| compound | space group | case | experiment | method | remark | cell volume per atom [Å^3/atom] |
|---|---|---|---|---|---|---|
| Ni2SiO4 | Fd-3m | +3% biaxial strain in the (111) plane | unstrained Ni2SiO4 (Fd-3m): volume = 9.30 Å³/atom (296 K, diffraction) | HSE | - | 10 |
| Cu4ZnAl | C2/m | +1.5% biaxial strain in the (100) plane | - | r²SCAN | doubtful: it relaxed to a cell whose proportions differ from the given one's by over 8% | 12 |
| Mg4SeTe3 | Pm | - | - | GGA-PBEsol | - | 31 |
| SnNi₂Ta | Fm3̄m | - | - | GGA-PBEsol | - | 14 |
| ordered CaSe₀.₈Te₀.₂ | I4/m | (001) plane strained biaxially by -1% | - | GGA-PBEsol | - | 26 |
| NbC | P6̄m2 | - | NbC (Fm-3m): volume = 11.16 Å³/atom (diffraction) | GGA-PBEsol | - | 11 |
| Ir₆WTa | P6̄m2 | - | - | PET-OMat-S (machine-learned potential) | - | 15 |
| ordered Mg₀.₇₅Cd₀.₂₅O | Pmmm | - | - | GGA-PBEsol | - | 10 |